compound & symmetry & system & functional & remark & result & lab value \\
\hline
monoclinic HgZnS2 (mercury zinc sulfide) & Cm & (010) surface plane, film thickness 7.9 Å & r2SCAN & - & E_surf 0.34 J/m^2 & - \\
trigonal Li2WF6 (lithium tungsten fluoride) & P-31m & - & SCAN+rVV10 & - & electronic DOS in a window of about ±0.4 eV centered on the Fermi energy 0.859 states/eV per atom & - \\
TaMoSi2C4 & P3m1 & Ga substituting for Mo, 1 in 4 & PBEsol & - & electronic DOS in a window of about ±0.4 eV centered on the Fermi energy 0.355 states/eV per atom & - \\
tetragonal intermetallic V2Pd(100) surface & P4/nmm & film thickness 7.4 Å & PBEsol & - & E_surf 2.68 J/m^2 & - \\
monoclinic Ag4Cd2Ge2SeSTe6 & Pm & - & PET-OMat-S (machine-learned potential) & - & polycrystalline transverse sound velocity 1.531 km s⁻¹; θD from elastic constants 162.8 K & - \\
L21 MnCo2Al & - & manganese-site antimony, on 1 of 8 sublattice sites & BEEF-vdW & - & electronic DOS in a window of about ±0.4 eV centered on the Fermi energy 0.647 states/eV per atom; spin polarization near the Fermi level 52.43 %; total magnetization of the cell 30.26 μ_B; max. atomic spin moment ms 2.833 μ_B & - \\
Bi2VSbO8 & I-4 & - & PBEsol+U & doubtful: the cell and its end members may not have kept one structure & formation energy referenced to the I41/a phases of BiVO4 and BiSbO4 21.8 meV per atom & - \\
Ta7NbC4 & P3m1 & Cl substituting for C (site 4 of 4), 1 in 16 & r2SCAN & - & substitution energy 4.75 eV & - \\
Ba4Te3SeS4 & Cm & - & r2SCAN+D3(BJ) & - & mean atomic volume 32.6 Å³/atom & - \\
Ge3Si4C3 & Cm & - & r2SCAN & - & electronic DOS in a window of about ±0.4 eV centered on the Fermi energy 0.119 states/eV per atom & - \\
RbNaO & P4/nmm & (100) surface, 6.1 Å film & PBEsol & - & E_vac − E_VBM 2.45 eV & - \\
rhombohedral CuGePS(11-20) surface & R3m & film thickness 9.3 Å & HSE06 & - & E_vac − E_VBM 5.58 eV & - \\
Zn3S2Se & P3m1 & As substituting for Se, 1 in 4 & HSE06 & - & calculated energy separation between the highest filled and lowest empty states 0.000 eV & - \\
tetragonal intermetallic BaIn3Bi & I4mm & - & HISS & - & electronic DOS in a window of about ±0.2 eV centered on the Fermi energy 0.319 states/eV per atom & - \\
triclinic LiAg3Cd2Ge2Se6Te2 & P1 & - & PBEsol & - & mean atomic volume 26.5 Å³/atom & - \\
tetragonal Cd5SSe4 & I-4m2 & - & HSE06 & - & lattice constant a 4.310 Å; cell parameter along the c axis 30.43 Å; crystal density 5.348 g/cc; ⟨dNN⟩ 2.630 Å; min. internuclear distance 2.571 Å & - \\
layered perovskite Sr2RuO4(100) surface & - & film thickness 5.7 Å & PBEsol & - & electronic DOS in a window of about ±0.2 eV centered on the Fermi energy 0.982 states/eV per atom & - \\
orthorhombic Pb2TeSe & Pmma & - & r2SCAN-L & doubtful: so small a gap may close between the k-points & calculated energy gap 0.03 eV & PbSe0.5Te0.5 (alloy, Fm-3m): band gap 0.3 eV (300 K, optical gap) \\
monoclinic intermetallic Au4Ag2LiCd2 & Cm & - & PBEsol & - & formation energy -0.22 eV atom⁻¹ & - \\
rhombohedral NbSn2S6 (niobium tin sulfide) & R-3 & neutral interstitial lithium atom, 36-atom cell, μi = μi(pure element) & vdW-DF & doubtful: it includes the strain energy of another functional's geometry & formation enthalpy -2.36 eV & - \\
Ba5AgZn4 & P4/mmm & (101) surface, 11.8 Å film & HSEsol & - & electronic DOS in a window of about ±0.2 eV centered on the Fermi energy 0.719 states/eV per atom & - \\
trigonal intermetallic IrCo4Ag3(11-20) surface & P3m1 & film thickness 4.0 Å & r2SCAN & - & electronic DOS in a window of about ±0.2 eV centered on the Fermi energy 0.599 states/eV per atom; max. atomic spin moment ms 2.179 μ_B & - \\
tetragonal Sc4GeS3 & I4/mmm & - & OFR2 & doubtful: it includes the strain energy of another functional's geometry & formation energy -1.79 eV atom⁻¹ & - \\
CdAt2 & R-3m & sheet, 1 layer & LDA & - & E_vac − E_VBM 5.88 eV & - \\
orthorhombic BaSr3Zn8Al2Sn6 & Fmm2 & - & PBEsol & - & mean atomic volume 22.9 Å³/atom & - \\
Sc4AsS2 & Cmcm & - & r2SCAN & - & electronic DOS in a window of about ±0.4 eV centered on the Fermi energy 0.553 states/eV per atom & - \\
tetragonal FeF3 (iron fluoride) & I41/amd & iron-site magnesium, on 1 of 8 sublattice sites & r2SCAN & - & lattice constant a 7.277 Å; cell parameter along the c axis 10.32 Å; ⟨dNN⟩ (dopant site, 6-fold coordination) 1.979 Å; lattice volume change on a per-atom basis -1.089 % & - \\
rhombohedral Ba2Pd6GeAs & R-3m & neutral arsenic antisite on the palladium site, simulation box of 30 atoms & PBEsol & - & electronic DOS in a window of about ±0.4 eV centered on the Fermi energy 0.402 states/eV per atom & - \\
monoclinic Zr2Ta2WC5 (zirconium tantalum tungsten carbide) & C2/m & (100) surface plane, film thickness 9.2 Å & PBEsol & - & electronic DOS in a window of about ±0.2 eV centered on the Fermi energy 0.312 states/eV per atom & - \\
tetragonal intermetallic Sr2Mg3GaSn4 & P-4m2 & neutral interstitial boron atom, simulation box of 30 atoms & HISS & - & electronic DOS in a window of about ±0.4 eV centered on the Fermi energy 0.214 states/eV per atom & - \\
tetragonal Cd4S3Se & P-4m2 & neutral cadmium vacancy (next to 2 S and 2 Se), simulation box of 32 atoms & TASK & doubtful: the moment doesn't fit the electron count, so bands are partly filled on this k-mesh & total magnetization of the cell 0.768 μ_B; max. atomic spin moment ms 0.193 μ_B & - \\
RhPtPdSn & Pmmm & neutral Sn vacancy, 32-atom cell & PBEsol & - & electronic DOS in a window of about ±0.4 eV centered on the Fermi energy 0.892 states/eV per atom & - \\